Calculated properties

With DFT-PBE, we obtain for a two-dimensional crystal of Hf1 S3 Se1 W1 (cell parameters taken from WMoS3Se) a mean NN distance of 2.450 Å, a thickness between the outermost atoms of 3.426 Å and an average Hf-site bond length (6 nearest neighbors) of 2.516 Å. Calculations on TaSi3C4 (P3m1) with vdW-DF2 (remark: doubtful: it includes the strain energy of another functional's geometry) yield a formation energy from the elements of -0.10 eV atom⁻¹. Calculations on F2 H2 La1 Li1 (R3m) with GW (G0W0@PBE) yield a computed band gap of 4.53 eV. Calculations on Au1 Cr1 O2 (R-3m) with rSCAN (remark: not the ground state) yield a volume of 12.0 Å^3/atom. Calculations on K (Im-3m) with DFT-PBEsol (remark: doubtful: the k-mesh, or the interpolation on it, may be too coarse) yield a D(E) averaged from about 0.2 eV below to about 0.2 eV above EF of 0.734 states/eV per atom and an average band velocity magnitude at EF of 8.370 10⁵ m/s. As measured, ZrAg (P4/nmm) has a volume of 19.85 Å³/atom (diffraction). With EAM (force field), we obtain for B11 ZrAg (P4/nmm) (remark: doubtful: it relaxed to a cell whose proportions differ from the given one's by over 8%) a volume of 20.4 Å^3/atom. Calculations on Co1 Cu1 Pt2 (Pmmm) with MACE-MPA-0 (machine-learned potential) yield a volume of 13.7 Å^3/atom. In experiments on Sn (I41/amd), a = 5.831, c = 3.181 Å (β (white tin), body-centred tetragonal) and the density is 7.3 g/cm³ (white tin, 293 K). With DFT-PBEsol, we obtain for beta-tin a length of lattice vector a of 5.816 Å, a c-axis length of 3.155 Å, a mass per unit volume of 7.389 g/cm3 and a mean NN distance of 3.013 Å. Calculations on bismuth (Pmma) (initial symmetry P2/m) with r²SCAN+D3(BJ) (remark: doubtful: it includes the strain energy of another functional's geometry) yield an energy difference ΔE with respect to the Pmma phase of 0.020 meV per atom. Calculations on Mg1 O3 Zn2 (P6_3mc) with DFT-PBE yield a formation energy from the elements of -1.85 eV atom⁻¹. With GW (G0W0@PBE), we obtain for BiSbO4 (Cmmm) (+2.4% uniaxial strain along [010], other dimensions held) a computed band gap of 1.74 eV. Calculations on Ba2 La1 O6 Sb1 (R-3) (+2% equibiaxial strain in (0001), other strain components zero) with DFT-PBE yield a wavenumber of the lowest-lying optical phonon at the Brillouin zone centre (negative if imaginary) of 54.46 cm⁻¹. With DFT-r2SCAN, we obtain for corundum-type rhodium(III) oxide ((0001)-plane biaxial strain: +1.6%) (remark: without LO-TO splitting) a top zone-centre optical mode of 610 cm⁻¹. With DFT-r2SCAN, we obtain for K6 Mn1 O4 (P6_3mc) (FM spin arrangement) a volume of 18.7 Å^3/atom. Measurements on Cu3NbS4 (P-43m) find a volume of 20.80 Å³/atom (294 K, diffraction). Calculations on sulvanite Cu3NbS4 (P-43m) with DFT-PBEsol yield a volume of 20.0 Å^3/atom. With EAM (force field), we obtain for Co7 Mo3 Ti3 (R3m) ((11-20)-plane biaxial strain: +1.5%) an E(ε) − E(0) of 5.067 meV per atom and an average of the two in-plane principal stresses (tension taken as positive) of 3.862 GPa. Experimentally, Al2 Cu1 (θ, tetragonal, I4/mcm) has a density of 4.34 g/cm³. With DFT-PBE, we obtain for Al2 Cu1 (P-3m1) a length of lattice vector a of 2.859 Å, a c-axis length of 6.257 Å, a mass per unit volume of 4.407 g/cm3, a mean NN distance of 2.578 Å, a shortest bond length from Cu to its first coordination sphere of 2.578 Å and a d_max from Cu to its first coordination shell of 2.859 Å. Calculations on Fe6CoNi (Amm2) with revPBE yield a computed band gap of 0.00 eV. Calculations on manganese disulfide (Pnnm) ((001)-plane biaxial strain: +4.5%) with DFT-PBE (remark: doubtful) yield a D(E) averaged from about 0.2 eV below to about 0.2 eV above EF of 0.299 states/eV per atom. In experiments on SrCoO3 (cubic perovskite, Pm-3m), the saturation moment per atom is 0.5 μB. With DFT-PBEsol, we obtain for perovskite strontium cobaltite (FM spin arrangement) a net spin moment of 0.50 Bohr magnetons per atom. With DFT-PBEsol, we obtain for Ge3 Sn2 Te5 (C2/m) a length of lattice vector a of 14.25 Å, a lattice parameter b of 4.277 Å, a c-axis length of 10.49 Å, a mass per unit volume of 6.526 g/cm3, a mean NN distance of 2.982 Å and a conventional unit cell angle β of 119.5 °. Calculations on La2 Si3 Y2 (P-6m2) (pressure: 3 GPa) with DFT-r2SCAN yield a D(E) averaged from about 0.2 eV below to about 0.2 eV above EF of 0.912 states/eV per atom. Calculations on Mg2 O3 Zn1 (P-3m1) with SevenNet-0 (machine-learned potential) yield a formation energy from the elements of -2.27 eV atom⁻¹. Calculations on Hf1 Te4 Ti1 (P-4m2) with r²SCAN+SOC (remark: doubtful) yield a D(E) averaged from about 0.2 eV below to about 0.2 eV above EF of 0.251 states/eV per atom. Calculations on MoReSe4 (P-6m2) with DFT-PBE (remark: doubtful: it includes the strain energy of another functional's geometry) yield a formation energy from the elements of -0.37 eV atom⁻¹. Calculations on Al2 As1 Ga1 In1 Sb3 (Pm) (under uniaxial strain of +2% in the [010] direction) with DFT-PBE (remark: doubtful: the gap is so narrow that the bands may be crossed or inverted) yield a computed direct band gap of 0.102 eV. With DFT (LDA), we obtain for Mn2 O6 Ti1 Zr1 (R3) ((0001)-plane biaxial strain: +1.5%) a strain component in the direction normal to (0001) of -1.552 %. Calculations on Al1 As1 Bi1 In1 (Pmm2) ((100)-plane biaxial strain: -2%) with r²SCAN0 yield a computed band gap of 1.11 eV. With DFT-PBE, we obtain for Li1 Na1 Se6 Ta2 (R3) a volume of 23.7 Å^3/atom. Experiment gives AgCl (Fm-3m) a static permittivity of 12.3 (cerargyrite). With DFT-r2SCAN, we obtain for chlorargyrite (silver chloride) (starting from the halite prototype) a static relative permittivity of 10.9. Calculations on a two-dimensional crystal of Sb1 Sc1 Se2 Te1 (isotropic in-plane strain of +1%) with PET-OMat-S+D3(BJ) (machine-learned potential) yield an E(ε) − E(0) of 1.347 meV per atom and an avg. in-plane σ2D (tension > 0) of 0.774 N/m. With PET-OMat-S (machine-learned potential), we obtain for Nb1 O8 Ti3 (C2/m) ((001)-plane biaxial strain: -1%) a volume of 11.0 Å^3/atom.